{"formula": "B3 magnesium oxide", "experiment": "MgO (rocksalt, Fm-3m): highest zone-centre phonon = 401 cm⁻¹ (powder, IR absorption)", "xc": "PET-OMAD-S (machine-learned potential)", "remark": "without LO-TO splitting", "highest Γ-point phonon frequency [cm⁻¹]": 496}